* Pt-In compound PtIn2, (101)-oriented film, approximately 11 Å thick: hybrid DFT (HSE06) calculated band gap Eg 0.00 eV
* SrRhGa3 in I4mm, (100) surface, 10.8 Å film: WC (remark: doubtful: it includes the strain energy of another functional's geometry) γ_surf 1.01 J m-2
* RuIrO4 (ruthenium iridium oxide) in Cmmm, no. 65, F_O (next to 2 Ir and 1 Ru), 1 of 16 replaced: hybrid DFT (HSE06) DOS within ~0.4 eV of EF 0.273 states/eV per atom
* BaCuBiTe3 (barium copper bismuth telluride) in P-1, no. 2, Pb_Bi, 1 of 6 replaced: MACE-MPA-0 (machine-learned potential) substitution energy E_sub -0.37 eV
* Sc-Co-Cu compound Sc3CoCu2 in Cmmm, no. 65: DFT (PBEsol) a 4.522 angstrom, lattice parameter b 13.44 angstrom, c-axis length 3.132 angstrom, density 5.600 g/cm3, average nearest-neighbor distance ⟨dNN⟩ 2.694 angstrom, min. internuclear distance 2.650 angstrom
* Y2NiSi2 in C2/m: rVV10 DOS within ~0.4 eV of EF 0.661 states/eV per atom
* VNiGe (vanadium nickel germanide) in Pnma, no. 62, (001) surface plane, d_slab = 3.5 Å: DFT (r2SCAN) electron work function 4.38 eV
* Ca2MnBiO6 (calcium manganese bismuth oxide) in C2/m, no. 12: MACE-MPA-0 (machine-learned potential) volume per atom 13.1 Å³ per atom
* Y-Ti-Co compound YTi2Co2 in I4/mmm, no. 139, (100) surface plane, d_slab = 4.1 Å: HISS (remark: doubtful: it includes the strain energy of another functional's geometry) γ_surf 1.61 J m-2
* AgZnPS3O in P1: SevenNet-l3i5 (machine-learned potential) volume per atom 21.5 Å³ per atom
* TaWMo14 in P4/mmm, Hf substituting for Mo (site 3 of 5), 1 in 28: DFT (r2SCAN) DOS within ~0.4 eV of EF 0.491 states/eV per atom
* (110)-oriented B19 PtTi surface, d_slab = 4.7 Å: hybrid DFT (HSE06) (remark: doubtful: it includes the strain energy of another functional's geometry) γ_surf 1.55 J m-2
* KTl2TaSe4 (potassium thallium tantalum selenide) in I-42m, no. 121, Cd_Tl, dopant: Cd, 25%: mBEEF (remark: doubtful) cell spin magnetic moment 1 μ_B, maximum spin magnetic moment on a single atom 0.398 μ_B
* Ti-Cu-Al compound TiCu7Al5 in C2, no. 5, Zn_Al (next to 6 Cu), 1 of 10 replaced: TM (remark: doubtful: it includes the strain energy of another functional's geometry) substitution energy E_sub 0.45 eV
* ZrTiN2 (zirconium titanium nitride) in P-3m1, no. 164: DFT (PBEsol) DOS within ~0.4 eV of EF 0.337 states/eV per atom
* alpha-tin monoxide in P4/nmm, no. 129, Ge_Sn, 1 of 16 replaced: DFT (LDA) (remark: doubtful: it includes the strain energy of another functional's geometry) substitution energy E_sub 0.56 eV
* Ga in Cmcm: DFT (r2SCAN) volume per atom 18.1 Å³ per atom [measured: volume 18.68 Å³/atom (257 K, diffraction)]
* Cs2NaMnH6 (cesium sodium manganese hydride) in P-3m1, no. 164, (11-20) surface plane, d_slab = 6.2 Å: DFT (PBEsol) CBM depth below vacuum 1.64 eV
* Al4N3P in Pm, no. 6, neutral F_i, 32-atom supercell: hybrid DFT (HSE06) calculated ε(lowest unoccupied) − ε(highest occupied) 0.000 eV
* ScInN2 (scandium indium nitride) in P3m1, no. 156, (11-20) surface plane, d_slab = 7.1 Å: hybrid DFT (HSE06) γ_surf 1.55 J m-2
* Hf3N (hafnium nitride) in R-3c, no. 167, Zr_Hf, 1 of 24 replaced: r²SCAN+SOC (remark: doubtful: it includes the strain energy of another functional's geometry) substitution energy E_sub 0.01 eV
* (100)-oriented Sc3CAs surface in Cmcm, no. 63, d_slab = 5.3 Å: DFT (r2SCAN) calculated band gap Eg 0.00 eV
* CoVO4 (cobalt vanadium oxide) in C2/m, no. 12, Hf_V, 1 of 6 replaced: hybrid DFT (HSE06) calculated maximum gap around the Fermi energy 2.372 eV, calculated ε(lowest unoccupied) − ε(highest occupied) 2.372 eV, cell spin magnetic moment 1 μ_B, maximum spin magnetic moment on a single atom 0.829 μ_B
* Ba8Mg in I4/mmm, (101) surface, 9.0 Å film: hybrid DFT (HSE06) DOS within ~0.2 eV of EF 1.228 states/eV per atom